DFT results

rock-salt silicon carbide | DFT (PBEsol) | DOS within ~0.2 eV of E$_{F}$: 0.141 states/eV per atom | relative total energy (R3m phase taken as zero): 657.4 meV per atom
Nd1 Ru3 Si2 in P6/mmm, #191 | MACE-MPA-0 (machine-learned potential) | heat of formation: -0.6 eV/atom
Cs$_{2}$Ba$_{2}$Cl$_{3}$Br$_{3}$ in P$\bar{4}$m2 | HSE06@PBE | theoretical direct band gap: 5.219 eV
YInSiGeO$_{7}$ in P1 | MACE-MPA-0 (machine-learned potential) (remark: without LO-TO splitting) | maximum zone-center phonon frequency (no LO-TO splitting): 938 cm⁻¹
tetragonal BaSrHf2O6 in P4/mmm, #123, -2% equibiaxial strain in (100) | DFT (PBEsol) | strain-induced change in total energy: 15.61 meV per atom | mean biaxial stress (tension positive): -9.046 GPa
In$_{3}$P$_{2}$Sb in I$\bar{4}$m2, at 1.5 GPa | SevenNet-l3i5 (machine-learned potential) | mean atomic volume: 29 Å³ per atom
Sb$_{2}$STe$_{2}$ in R3m | PBE+D3(BJ) | unit-cell parameter a: 4.144 Å | unit cell dimension c: 28.68 Å | ρ: 6.199 g/cc | average nearest-neighbor distance ⟨d$_{NN}$⟩: 2.899 Å | shortest bond length from Sb to its first coordination sphere: 2.731 Å | maximum distance from Sb to its first-shell neighbors: 3.186 Å
InSbSTe$_{2}$, 2D sheet | DFT-LDA (remark: doubtful) | electron affinity (EA): 5.4 eV
Te$_{3}$O$_{4}$ in Pmmm, at 8 GPa | PBE+D3(BJ) | maximum distance from Te to its first-shell neighbors: 2.573 Å | volumetric strain: -12.38 %
strontium lanthanum gallate (SrLaGaO$_{4}$) in I4mm, -1% biaxial strain in the (100) plane | DFT (PBEsol) | lowest optical-branch frequency at the BZ center (negative for an imaginary mode): 94.64 cm⁻¹ | one-third of the trace of the high-frequency dielectric tensor: 4.484 [observed: unstrained SrLaGaO4 (tetragonal, I4/mmm): electronic permittivity 4.02 (along c, infrared reflectance)]
RuWC$_{2}$ in P3m1 | PET-MAD-S 1.6 (machine-learned potential) | heat of formation: 0.5 eV/atom
B4 magnesium oxide | HSE06 hybrid DFT | theoretical bandgap energy: 5.0 eV [observed: MgO (magnesia, Fm-3m): band gap 7.8 eV]
Ruddlesden-Popper Sr$_{2}$HfO$_{4}$ | LAK (remark: doubtful: it includes the strain energy of another functional's geometry) | heat of formation: -3.5 eV/atom
In2AsSb in P-4m2, at 3 GPa | RPBE | mean atomic volume: 32 Å³ per atom
cadmium iodide (CdI$_{2}$), 2D sheet, +3% biaxial strain in its plane | PBEsol+D3 | electron affinity (EA): 3.7 eV
NbBi in I41md, +1.6% biaxial strain in the (001) plane, other dimensions held | DFT (PBE) | strain-induced change in total energy: 9.227 meV per atom | mean biaxial stress (tension positive): 4.036 GPa
SnGe in Imm2 | GFN1-xTB (tight binding) | mean atomic volume: 28 Å³ per atom
L12 NiPt3 in Pm-3m | DFT (PBE) (remark: not the ground state; doubtful) | net magnetization: 0.3 μB per atom
WMo3S4Se4 in P3m1, +3.6% shear strain between [11-20] and [1-100] | PBE+D3(BJ) (remark: doubtful: the gap is so narrow that the bands may be inverted) | hole conductivity effective mass (directional harmonic mean): 1.169 m_e
FeCoNi in Pmm2 | DFT (PBEsol) | heat of formation: 0.0 eV/atom
Ge5C3 in P-43m | r2SCAN meta-GGA | lowest optical-branch frequency at the BZ center (negative for an imaginary mode): 147.6 cm⁻¹
Ba$_{2}$SrTi$_{3}$O$_{9}$ in Cmm2 | DFT (PBEsol) | unit-cell parameter a: 5.585 Å | lattice constant b: 16.73 Å | unit cell dimension c: 4.003 Å | ρ: 5.771 g/cc | average nearest-neighbor distance ⟨d$_{NN}$⟩: 2.083 Å
Sn$_{3}$Cd$_{3}$SeS$_{2}$Te$_{3}$ in Cm, on the lattice of Sn3Ge3SeS2Te3 | rev-vdW-DF2 | DOS within ~0.4 eV of E$_{F}$: 0.131 states/eV per atom
tetragonal BaTiO3 in P4mm | DFT (PBEsol) (remark: without LO-TO splitting) | maximum zone-center phonon frequency (no LO-TO splitting): 524 cm⁻¹ [observed: highest zone-centre phonon 519 cm⁻¹ (polycrystal, Raman)]
ideal β-cristobalite silica, -2.4% uniaxial strain along [001] | PBE+D3(BJ) | mean atomic volume: 18 Å³ per atom [observed: unstrained SiO2 (Fd-3m): volume 15.04 Å³/atom (diffraction)]
MoWS$_{2}$Se$_{2}$ in P3m1 | DFT (PBE) | theoretical direct band gap: 1.383 eV [observed: MoWS2Se2 (alloy, P63/mmc): optical gap 1.74 eV (nanostructure, UV-Vis absorbance)]
ZnSnO$_{2}$ in P4mm | PBE+D3(BJ) | heat of formation: -1.1 eV/atom
W$_{3}$MoSe$_{8}$ in P$\bar{6}$m2, +1% uniaxial strain along [11-20] | DFT-LDA (remark: doubtful) | average electron effective mass: 0.55 m_e
CaCNSb in R3m, at 0.5 GPa | MACE-MPA-0 (machine-learned potential) | lowest optical-branch frequency at the BZ center (negative for an imaginary mode): 88.91 cm⁻¹
tetragonal calcium titanate, -2% uniaxial strain along [110] | r2SCAN meta-GGA (remark: doubtful) | hole conductivity effective mass (directional harmonic mean): 0.688 m_e
cubic perovskite cesium calcium chloride | GW (G0W0 from PBE) | theoretical bandgap energy: 7.8 eV
LiCaP in P-62m, +2% biaxial strain in the (0001) plane | DFT (PBEsol) (remark: without LO-TO splitting) | maximum zone-center phonon frequency (no LO-TO splitting): 383 cm⁻¹